Calculated properties

TaScCs2Te6 (Fm-3m) by DFT (r2SCAN) → V/N 35.9 A^3/atom
NaSiBO4 (I-4), NM calculation by DFT (r2SCAN) → V/N 10.7 A^3/atom; vs experiment: NaSiBO4 (P63): volume 10.25 Å³/atom (diffraction)